DFT results

Q: What does HSE06 give for KRbLaYTe4 (P2/m, #10) (biaxial ε_∥ = -0.8%, (001) plane)?
A: The lattice parameter a is 7.922 Å, the lattice constant b is 4.574 Å, the lattice constant c is 8.846 Å, the crystal density is 4.684 g/cm3, the average nearest-neighbor distance is 3.255 Å and the shortest La nearest-neighbour distance is 3.207 Å.

Q: What does r2SCAN give for Ca3As2P (P-62m, #189) (-1.5% strain applied along the [0001] axis)?
A: The lattice parameter a is 7.801 Å, the lattice constant c is 5.760 Å, the crystal density is 3.294 g/cm3, the average nearest-neighbor distance is 2.699 Å, the shortest As nearest-neighbour distance is 2.538 Å and the longest As bond length in the first coordination shell is 2.538 Å.

Task: estimate the r2SCAN result for La3P2Te (Immm, #71).
Answer: lattice parameter a 4.342 Å, lattice constant b 6.244 Å, lattice constant c 13.24 Å, crystal density 5.608 g/cm3, average nearest-neighbor distance 3.008 Å and average distance from Te to its 6 nearest neighbors 3.216 Å

Q: What does rVV10 give for 1T-NbSe2 (P-3m1, #164) (+1.5% strain applied along the [1-100] axis)?
A: The lattice parameter a is 3.561 Å, the lattice constant c is 6.300 Å, the crystal density is 6.074 g/cm3, the average nearest-neighbor distance is 2.642 Å, the shortest Se nearest-neighbour distance is 2.642 Å and the longest Se bond length in the first coordination shell is 2.648 Å.
As measured, unstrained NbSe2 (1T, P-3m1) has a = 3.53, c = 6.29 Å. As measured, unstrained NbSe2 (P63/mmc) has a density of 6.25 g/cm³.

Task: estimate the PBEsol result for In2AlGaSe4 (P1) (-0.8% biaxial strain in the (001) plane).
Answer: lattice parameter a 6.116 Å, lattice constant b 6.230 Å, lattice constant c 6.867 Å, crystal density 5.217 g/cm3, average nearest-neighbor distance 2.563 Å and shortest Ga nearest-neighbour distance 2.416 Å

Task: estimate the r2SCAN result for AgHg2BSe4 (I-4).
Answer: lattice parameter a 5.808 Å, lattice constant c 11.45 Å, crystal density 7.186 g/cm3 and average nearest-neighbor distance 2.303 Å

Task: estimate the r2SCAN result for InAlO3 (R3m, #160) (under an applied pressure of 3 GPa).
Answer: lattice parameter a 3.228 Å, lattice constant c 17.86 Å, crystal density 5.869 g/cm3, average nearest-neighbor distance 1.926 Å, shortest Al nearest-neighbour distance 1.864 Å and longest Al bond length in the first coordination shell 1.880 Å

Task: estimate the r2SCAN result for MgTiCuZn (F-43m) (at 10 GPa).
Answer: lattice parameter a 6.055 Å, crystal density 6.018 g/cm3, average nearest-neighbor distance 2.622 Å, shortest Mg nearest-neighbour distance 2.622 Å, longest Mg bond length in the first coordination shell 2.622 Å and relative volume change -7.868 %

Q: What does HSE06 give for CaAg2GeS4 (I222, #23) (+1.5% strain applied along the [100] axis)?
A: The lattice parameter a is 6.918 Å, the lattice constant b is 7.143 Å, the lattice constant c is 7.210 Å, the crystal density is 4.257 g/cm3, the average nearest-neighbor distance is 2.379 Å and the shortest Ca nearest-neighbour distance is 2.888 Å.

Q: What does r2SCAN give for CaCo2Si2 (I4/mmm, #139)?
A: The lattice parameter a is 3.866 Å, the lattice constant c is 9.881 Å, the crystal density is 4.816 g/cm3 and the average nearest-neighbor distance is 2.406 Å.
Experimentally, it has a = 3.916, c = 9.918 Å (X-ray diffraction).

Q: What does r2SCAN give for In2GaN3 (P-3m1, #164) (+1.5% strain applied along the [0001] axis)?
A: The lattice parameter a is 3.187 Å, the lattice constant c is 7.974 Å, the crystal density is 8.083 g/cm3, the average nearest-neighbor distance is 2.246 Å, the shortest N nearest-neighbour distance is 2.186 Å and the longest N bond length in the first coordination shell is 2.322 Å.

Q: What does r2SCAN give for L21 VRu2Si (under an applied pressure of 10 GPa) (remark: not the ground state)?
A: The lattice parameter a is 5.834 Å, the crystal density is 9.408 g/cm3, the average nearest-neighbor distance is 2.526 Å, the shortest V nearest-neighbour distance is 2.526 Å, the longest V bond length in the first coordination shell is 2.526 Å and the relative volume change is -3.288 %.